Calculated properties

- Sn5S2Se2Te (R3m), on the lattice of Pb5S2Se2Te: HISS calculated band gap 0.55 eV
- molybdenum diphosphide (C2/m, monoclinic), at 3 GPa: DFT-HSE06 calculated band gap 0.00 eV; vs experimental value: MoP2 (orthorhombic Cmc21) at ambient pressure: band gap 0 eV (metallic, no gap)
- WSSe (P-3m1), -0.8% biaxial strain in the (0001) plane: evGW0@r2SCAN calculated band gap 1.38 eV; vs experimental value: WSSe (P3m1): optical gap 1.84 eV (film, 1 layer, photoluminescence band centre)
- Ca3SSe2 (P-3m1, trigonal): DFT-HSE06 calculated band gap 3.07 eV
- indium (I4/mmm, tetragonal), +1.6% uniaxial strain along [110], other dimensions held: r2SCAN+SOC calculated band gap 0.00 eV; vs experimental value: unstrained In (I4/mmm): band gap 0 eV (a metal, no gap)
- MoV (Pm-3m, cubic), 1 + 1 superlattice: HISS calculated band gap 0.00 eV
- Al6Fe3Ti2Hf (Imm2, orthorhombic): LAK calculated band gap 0.79 eV
- Hg2LiNaI6 (Cm, monoclinic): r2SCAN0 calculated band gap 3.25 eV
- Sn2Sr3BaS8 (C2, monoclinic): DFT-HSE06 calculated band gap 3.52 eV
- KSrCO3F (P-6m2): DFT (LDA) calculated band gap 4.05 eV; vs experimental value: optical gap 6.36 eV (single crystal, UV transmission cut-off wavelength)
- ZnMgBa6O8 (R32, rhombohedral): evGW@r2SCAN calculated band gap 3.75 eV
- Mn3HgS2Te2 (R3m, rhombohedral): r2SCAN+rVV10 (remark: not the ground state; doubtful: the gap is so narrow that the bands may be crossed or inverted) calculated band gap 0.13 eV
- TaCs3SeTe3 (R3m, rhombohedral): DSH calculated band gap 3.28 eV
- Co2RuNb (P4/mmm, tetragonal), on the lattice of VRuCo2: HSE12s calculated band gap 0.00 eV
- Zn3HgS3Te (R3m, rhombohedral): DFT (LDA) calculated band gap 0.00 eV
- half-Heusler BiPtSc: optB88-vdW calculated band gap 0.00 eV
- InAl5As3P3 (P3m1), -1% biaxial strain in the (0001) plane: DD-r2SCANH calculated band gap 1.41 eV
- Sr2H3F (Pn-3m, cubic): DFT-PBEsol calculated band gap 1.73 eV
- CuCa2O2F2 (I4/mmm, tetragonal): vdW-DF2 calculated band gap 0.00 eV
- 1T-vanadium ditelluride, -3% biaxial strain in the (0001) plane: HSE12s calculated band gap 0.00 eV
- AlGa2BP4 (Amm2, orthorhombic), -4.5% uniaxial strain along [010]: r2SCAN+D4 calculated band gap 0.87 eV
- ZrMgN2 (R-3m, rhombohedral): DFT-HSE06 calculated band gap 2.01 eV
- Al2In2PSb3 (P-4m2, tetragonal): GW (G₀W₀@r2SCAN) calculated band gap 1.13 eV
- Pt2GeSi (Pmn21): DFT-r2SCAN calculated band gap 0.00 eV